Crystal & Space group & System & Method & Result & measured \\
\hline
tetragonal intermetallic Nb$_5$CuAl$_4$ & P4/mmm & (110) plane strained biaxially by -0.8% & DFT-PBEsol & density of electronic states g(E) within roughly 0.2 eV on either side of the Fermi level 0.600 states/eV per atom; E$_{strained}$ − E$_{unstrained}$ 0.360 meV/atom; half-trace of the in-plane stress tensor (compression negative) -0.599 GPa & - \\
tetragonal intermetallic Sc$_4$ZrAg & P4/mmm & (001) plane strained biaxially by +0.8% & DFT-PBEsol & density of electronic states g(E) within roughly 0.2 eV on either side of the Fermi level 1.469 states/eV per atom; E$_{strained}$ − E$_{unstrained}$ 0.574 meV/atom; half-trace of the in-plane stress tensor (compression negative) 0.610 GPa & - \\
FeSn2 & I4/mcm & +4.5% shear strain between [100] and [001] & MVS & density of electronic states g(E) within roughly 0.2 eV on either side of the Fermi level 0.529 states/eV per atom; spin polarization near the Fermi level -36.48 %; largest single-site spin moment (m$_{max}$) 2.301 μ_B & unstrained FeSn2 (I4/mcm): ordered moment 1.7 μB (for Fe, at 5 K) \\
hexagonal SrPdAs (strontium palladium arsenide) & P$\bar{6}$m2 & fixed BaPdAs cell & sX-LDA & density of electronic states g(E) within roughly 0.2 eV on either side of the Fermi level 0.403 states/eV per atom; avg. Fermi velocity v$_F$ 6.690 10⁵ m/s & - \\
TiPtSi2 & Pmmm & -3% uniaxial strain along [010] & BLYP & density of electronic states g(E) within roughly 0.2 eV on either side of the Fermi level 0.544 states/eV per atom; avg. Fermi velocity v$_F$ 4.917 10⁵ m/s & - \\
cubic intermetallic TaMn$_4$Au & F$\bar{4}$3m & - & DFT-PBEsol & density of electronic states g(E) within roughly 0.2 eV on either side of the Fermi level 1.263 states/eV per atom; spin polarization near the Fermi level 52.04 %; largest single-site spin moment (m$_{max}$) 0.419 μ_B & - \\
rhombohedral intermetallic Ta$_2$VFe$_3$ & R$\bar{3}$m & (0001) plane strained biaxially by +1.5% & vdW-DF2 & density of electronic states g(E) within roughly 0.2 eV on either side of the Fermi level 1.202 states/eV per atom; spin polarization near the Fermi level -1.40 %; largest single-site spin moment (m$_{max}$) 0.880 μ_B; E$_{strained}$ − E$_{unstrained}$ 6.204 meV/atom; half-trace of the in-plane stress tensor (compression negative) 4.769 GPa & - \\
cubic SrCaFeSnO$_6$ & F$\bar{4}$3m & - & LDA (VWN) & density of electronic states g(E) within roughly 0.2 eV on either side of the Fermi level 0.457 states/eV per atom; spin polarization near the Fermi level -66.08 %; largest single-site spin moment (m$_{max}$) 2.643 μ_B & - \\
rhombohedral intermetallic AuIn$_2$Bi & R3m & - & DFT-HSE06 & density of electronic states g(E) within roughly 0.2 eV on either side of the Fermi level 0.306 states/eV per atom; avg. Fermi velocity v$_F$ 11.07 10⁵ m/s & - \\
MoAg2 & Immm & - & r2SCAN+D3(BJ) & density of electronic states g(E) within roughly 0.2 eV on either side of the Fermi level 0.646 states/eV per atom; avg. Fermi velocity v$_F$ 4.628 10⁵ m/s; spin polarization near the Fermi level 45.48 % & - \\
Ni4Au3In3 & P2/m & - & MS1 & density of electronic states g(E) within roughly 0.2 eV on either side of the Fermi level 0.548 states/eV per atom & - \\
monoclinic V$_2$OF$_5$ & C2 & - & DFT-PBEsol & density of electronic states g(E) within roughly 0.2 eV on either side of the Fermi level 0.546 states/eV per atom; spin polarization near the Fermi level 100 % & - \\
tetragonal intermetallic Y$_2$TaNbSn$_2$ & P$\bar{4}$m2 & applied [110]–[001] shear of +3% & DFT-PBEsol & density of electronic states g(E) within roughly 0.2 eV on either side of the Fermi level 1.042 states/eV per atom; E$_{strained}$ − E$_{unstrained}$ 3.295 meV/atom; τ 1.524 GPa & - \\
tetragonal intermetallic TiPt$_2$Al$_5$ & I4/mmm & uniaxially strained by +2.4% along [100], zero transverse strain & DFT-PBEsol & density of electronic states g(E) within roughly 0.2 eV on either side of the Fermi level 0.312 states/eV per atom; E$_{strained}$ − E$_{unstrained}$ 5.748 meV/atom; σ$_{uniaxial}$ (tensile > 0) 4.930 GPa & - \\
ReMo2WS8 & - & two-dimensional (2D) nanosheet, +2% uniaxial strain along a shortest lattice vector, other dimensions held & GFN1-xTB (tight binding) & density of electronic states g(E) within roughly 0.2 eV on either side of the Fermi level 0.310 states/eV per atom; E$_{strained}$ − E$_{unstrained}$ 3.024 meV/atom; 2D uniaxial stress σ (positive in tension) 1.650 N/m & - \\
tetragonal intermetallic LaAgIn$_5$ & P4/mmm & - & rev-vdW-DF2 & density of electronic states g(E) within roughly 0.2 eV on either side of the Fermi level 0.469 states/eV per atom & - \\